DFT results

Q: What does HSE06+BSE give for Ca2ScNbO6 (Fm-3m) (on the lattice of Sr2ScNbO6)?
A: The EB of the lowest-lying direct exciton is 0.502 eV and the refractive index at 589 nm including excitonic effects is 2.283.

Task: estimate the HSE06+BSE result for C4H8N3O4P (P1) (at 3 GPa).
Answer: EB of the lowest-lying direct exciton 1.419 eV, excitation energy of the lowest-lying bright excitonic state 3.209 eV and refractive index at 589 nm including excitonic effects 1.911

Q: What does HSE06+BSE give for C2H9N4O4P (Cc) (at 1 GPa)?
A: The EB of the lowest-lying direct exciton is 2.639 eV, the excitation energy of the lowest-lying bright excitonic state is 4.982 eV and the refractive index at 589 nm including excitonic effects is 1.746.

Task: estimate the HSE06+BSE result for C10H18Br2N4S2Sn (P-1).
Answer: EB of the lowest-lying direct exciton 1.276 eV, excitation energy of the lowest-lying bright excitonic state 3.273 eV and refractive index at 589 nm including excitonic effects 2.047

Task: estimate the HSE06+BSE result for Sc3SbIn2F14 (Imm2) (at 10 GPa).
Answer: EB of the lowest-lying direct exciton 1.026 eV, excitation energy of the lowest-lying bright excitonic state 3.906 eV and refractive index at 589 nm including excitonic effects 1.952

Q: What does HSE06+BSE give for SO2 (P4_2/mbc)?
A: The EB of the lowest-lying direct exciton is 1.966 eV, the excitation energy of the lowest-lying bright excitonic state is 4.354 eV and the refractive index at 589 nm including excitonic effects is 1.893.
As measured, SO2 (Aea2) has a refractive index of 1.48 (film, at 670 nm, 85 K, two-angle laser interferometry).

Q: What does HSE06+BSE give for YScO4 (Cm) (-1% (001) biaxial strain)?
A: The EB of the lowest-lying direct exciton is 1.175 eV, the excitation energy of the lowest-lying bright excitonic state is 4.383 eV and the refractive index at 589 nm including excitonic effects is 2.116.

Task: estimate the HSE06+BSE result for SiO2 (Cc).
Answer: EB of the lowest-lying direct exciton 1.371 eV and refractive index at 589 nm including excitonic effects 1.534
In the lab, it shows a refractive index of 1.47 (tridymite, at 589 nm, average over directions). In the lab, SiO2 (α-quartz, P3121) shows an exciton binding energy of 0.6 eV (single crystal, approximate, absorption edge minus first exciton peak).